DFT results

At the r2SCAN+rVV10 level, BN (Fmm2, no. 42) shows a calculated VBM–CBM gap of 3.86 eV. Experiment gives BN (h-BN, P63/mmc) a band gap of 5.9 eV (approximate).
According to DFT-PBE, a (010)-oriented surface of GeN<sub>4</sub>Si<sub>2</sub> (P2<sub>1</sub>/m, no. 11) (4.4 Å slab) has a calculated VBM–CBM gap of 0.69 eV.
According to DFT-PBE, Cd<sub>7</sub>S<sub>4</sub>Se<sub>3</sub>TeZn (Pm, no. 6) has a calculated VBM–CBM gap of 0.48 eV.
According to rev-vdW-DF2, the (010) surface of HfTiN2 (Pmmn) (6.6 Å film) has a calculated VBM–CBM gap of 0.00 eV.
According to DFT-PBEsol, a (10-10)-oriented surface of hcp Sc (14.4 Å slab) has a calculated VBM–CBM gap of 0.00 eV. In experiments on bulk Sc (P63/mmc), the band gap is 0 eV (a metal, no gap).
According to DFT-HSE06, LaO<sub>3</sub>Y (C2/m, no. 12) has a calculated VBM–CBM gap of 5.38 eV.
At the DFT-HSE06 level, Na<sub>4</sub>O<sub>4</sub>Ti (P-1, no. 2) shows a calculated VBM–CBM gap of 4.93 eV.
At the DFT-PBE level, the (110) surface of CdCu2 (I4/mmm) (6.5 Å film) shows a calculated VBM–CBM gap of 0.00 eV.
According to DFT-PBEsol, Al<sub>2</sub>HfO<sub>5</sub> (Cmcm, no. 63) has a calculated VBM–CBM gap of 5.00 eV.
At the DFT (LDA) level, a (0001)-oriented surface of CrN<sub>3</sub>Sr<sub>3</sub> (P6<sub>3</sub>/m, no. 176) (13.0 Å slab) (remark: doubtful: a reported test of magnetic order or of stability may not show what is said of it) shows a calculated VBM–CBM gap of 0.00 eV.
At the DFT-r2SCAN level, the (100) surface of WMoSi4 (C2/m) (8.1 Å film) shows a calculated VBM–CBM gap of 0.00 eV.
At the DFT-PBEsol level, a (11-20)-oriented surface of As<sub>2</sub>Ga<sub>2</sub>InSb (P3m1, no. 156) (6.3 Å slab) (remark: doubtful: the gap is so narrow that the bands may be crossed or inverted) shows a calculated VBM–CBM gap of 0.14 eV.